First-principles data

According to PBE, orthorhombic Se₂MoO₉ (Cmmm, No. 65) has a computed E_gap of 0.00 eV.

At the CHGNet 0.3.0 (machine-learned potential) level, face-centered cubic Co shows an isotropic aggregate VP of 4.474 km/s, a transverse sound velocity vt of the polycrystalline aggregate of 2.244 km/s and a θD from elastic constants of 339.4 K. Experiment gives it a Debye temperature of 410 K (cubic). Experiment gives Co (P63/mmc) a longitudinal speed of sound of 5.88 km/s (293 K) and a transverse speed of sound of 3.04 km/s (polycrystal).

At the HSE06@PBE level, monoclinic ordered Mg₀.₅Cd₀.₂₅Hg₀.₂₅Te (Cm, No. 8) (+1.5% biaxial strain parallel to (001), zero out-of-plane strain) shows a computed smallest direct gap of 1.643 eV.

At the PBE+D3(BJ) level, trigonal TiSnS₄ (P3m1, No. 156) (external pressure of 2 GPa) shows a volume per atom of 19.6 Å^3/atom.

According to r²SCAN+rVV10, rhombohedral CrZrCN (R3m, No. 160) (under biaxial strain of -1.5% in the (0001) plane) (remark: not the ground state) has a computed E_gap of 0.00 eV.

According to optB86b-vdW, LiCu4PAs2 (P4/mmm) (at 16 GPa) has a density of states within about 0.2 eV of the Fermi energy of 0.285 states/eV per atom.

According to r2SCAN, cubic NaBaTiBiO₆ (F-43m, No. 216) (external pressure of 3 GPa) has a volume per atom of 13.0 Å^3/atom.

According to PBEsol, trigonal TiNbV₂N₄ (P3m1, No. 156) (under biaxial strain of -4.5% in the (0001) plane) has a volume per atom of 10.7 Å^3/atom.

At the HSE06@PBE level, tetragonal Sr₂Hf₂O₅Te (I422, No. 97) (external pressure of 6 GPa) shows a computed E_gap of 2.88 eV.

According to MACE-MPA-0 (machine-learned potential), tetragonal LiRh₂Si₂ (P4/mbm, No. 127) has a formation energy of -0.76 eV atom⁻¹.

At the SCAN level, monoclinic MgMnO₂ (Cm, No. 8) (remark: not the ground state; doubtful: it includes the strain energy of another functional's geometry) shows a formation energy of -2.33 eV atom⁻¹.

At the PET-OMat-S (machine-learned potential) level, TaCoCuAl (P4mm) shows a wavenumber of the lowest-lying optical phonon at the Brillouin zone centre (negative if imaginary) of 129.8 1/cm.